Computed values

CaNiO in No. 131, on the lattice of CaNiN by GGA-PBEsol (remark: doubtful: a control may not isolate what it is meant to, or may not be quite as described) -> second-order elastic constant C13 42.66 GPa
C₁₄H₂₄Pb₂ in No. 12 by HSE06+D3 -> D_calc 2.265 g/cc, average distance from each atom to its closest neighbor 1.148 Å, a 14.62 Å, b lattice parameter 11.00 Å, c 5.818 Å, cell angle beta (conventional cell) 108.1 °
Sn₆Pb₂O in No. 164 by r²SCAN -> N(E) within ~0.2 eV of EF 0.556 states/eV per atom
C₆H₁₆I₂N₂Pd in No. 15, at 1 GPa by M05 -> calculated energy gap 3.50 eV
CoRh in No. 62 by r2SCAN+rVV10 -> N(E) within ~0.2 eV of EF 0.749 states/eV per atom, DOS spin polarization near EF -56.38 %, largest on-site spin moment 2.133 μB
MgPd2Ag in Fm-3m by rSCAN -> volume per atom 15.9 A^3/atom
MnRh₂Cd₄ in No. 123, on the lattice of MnRh2Ga4 by BEEF-vdW -> N(E) within ~0.4 eV of EF 0.523 states/eV per atom, largest on-site spin moment 3.378 μB
Fe₂Pt₃Pd₇ in No. 12, +5.4% shear strain between [010] and [100] by GGA-PBEsol -> total magnetic moment per atom 0.75 μ_B/atom
Sc8SnSi3N2 in Amm2 by HISS -> calculated energy gap 0.00 eV
FeIr₄In₃ in No. 123, on the lattice of FeIr4Al3 by PBEsol+DMFT -> maximum long-time d-shell magnetic moment in the paramagnetic phase 2.777 μB, largest unscreened (instantaneous) d-shell local moment 2.926 μB
BaCrF₆ in No. 225 by SCAN -> N(E) within ~0.2 eV of EF 1.007 states/eV per atom, DOS spin polarization near EF 100 %, largest on-site spin moment 1.979 μB
Sc₈Au₆InSn in No. 12 by r²SCAN -> a 16.07 Å, b lattice parameter 4.834 Å, c 8.488 Å, D_calc 9.098 g/cc, average distance from each atom to its closest neighbor 2.862 Å, cell angle beta (conventional cell) 100.8 °
niobium by GFN1-xTB (tight binding) -> modulus of rigidity (Hill average) 35.92 GPa, VRH Young's modulus 96.13 GPa, second-order elastic constant C11 140.7 GPa, second-order elastic constant C12 78.10 GPa, second-order elastic constant C44 39.37 GPa, polycrystalline Poisson's ratio ν (Hill average) 0.338 [experiment: shear modulus 37.5 GPa (bcc, polycrystal, 298 K, commercial purity), Young's modulus 104.9 GPa (bcc, polycrystal, 298 K), C11 246 GPa (cubic, single crystal, 298 K), C12 139 GPa (bcc, single crystal), C44 28.7 GPa (single crystal, 300 K), Poisson's ratio 0.399 (bcc)]
YRu₂Li₃ in No. 191 by GGA-PBEsol -> E_form 0.16 eV atom⁻¹
Cr3Al4 in I4/mmm by GGA-PBEsol -> volume per atom 13.2 A^3/atom
Pb2HgTe2Cl2 in C2/m by GGA-PBEsol (remark: doubtful) -> reciprocal of the direction-averaged inverse hole effective mass 0.846 m_0
Co₃Ni₂Cu₂ in No. 160, at 3 GPa by GGA-PBEsol -> volume per atom 10.5 A^3/atom
TiPdAu₆ in No. 12 by LDA (remark: doubtful: it includes the strain energy of another functional's geometry) -> E_form -0.19 eV atom⁻¹
MgYAu₂ in No. 123 by HSE06 -> volume per atom 20.6 A^3/atom
Y₂Pt₄ZnGa₃ in No. 115 by mBEEF -> E_form -1.09 eV atom⁻¹
Ca₂ZrS₂Se₂ in No. 139, at 2 GPa by HSE06 -> calculated energy gap 0.47 eV
C4N5S3 in P-1, +2% uniaxial strain along [010] by r2SCAN+D3(BJ) -> a 4.139 Å, b lattice parameter 8.577 Å, c 9.919 Å, D_calc 2.167 g/cc, average distance from each atom to its closest neighbor 1.428 Å, smallest first-neighbour distance of sulfur 1.619 Å [experiment: C4N5S3 (P-1): a = 4.446, b = 8.407, c = 9.671 Å (single crystal, 293 K, single-crystal X-ray diffraction, on the paper's own axes)]
La6Mn2InGaS14 in P3, spins alternating (0001) planes by rMS-RPBEl -> largest on-site spin moment 4.299 μB
CdMoF6 in R-3, -0.8% biaxial strain in the (0001) plane by HSE06 (remark: doubtful: it relaxed to a cell whose proportions differ from the given one's by over 8%) -> largest on-site spin moment 1.288 μB, total energy per atom referenced to zero strain 0.102 meV/atom, average in-plane stress (σxx + σyy)/2 (tensile > 0) -0.110 GPa
Sc₄Ir₃ in No. 166, -0.5% uniaxial strain along [11-20] by HSE06 -> N(E) within ~0.2 eV of EF 0.540 states/eV per atom, total energy per atom referenced to zero strain 0.157 meV/atom, uniaxial stress σ (positive in tension) -0.603 GPa
TiZr₆Bi in No. 148 by HSEsol -> N(E) within ~0.4 eV of EF 1.092 states/eV per atom
GeSiC in Ima2, at 9 GPa by GFN1-xTB (tight binding) (remark: doubtful: it relaxed to a cell whose proportions differ from the given one's by over 8%) -> calculated energy gap 0.00 eV
NaZnSeH in No. 166 by GGA-PBEsol -> E_form -0.57 eV atom⁻¹
ordered LiSn₀.₅Ge₀.₅Se₂ in No. 8, on the lattice of Li2SnGeS4 by GGA-PBEsol -> reciprocal of the direction-averaged inverse hole effective mass 0.265 m_0
RuCuP in No. 216 by SCAN -> calculated energy gap 0.00 eV
BaCu₂Al in No. 166 by r²SCAN -> second-order elastic constant C13 18.48 GPa, second-order elastic constant C33 90.29 GPa, second-order elastic constant C44 8.67 GPa, polycrystalline Poisson's ratio ν (Hill average) 0.315
SnGeO4 in I41/amd by r²SCAN -> reciprocal of the direction-averaged inverse hole effective mass 2.682 m_0, modulus of rigidity (Hill average) 82.20 GPa, VRH Young's modulus 217.6 GPa, second-order elastic constant C11 355.8 GPa, second-order elastic constant C12 86.99 GPa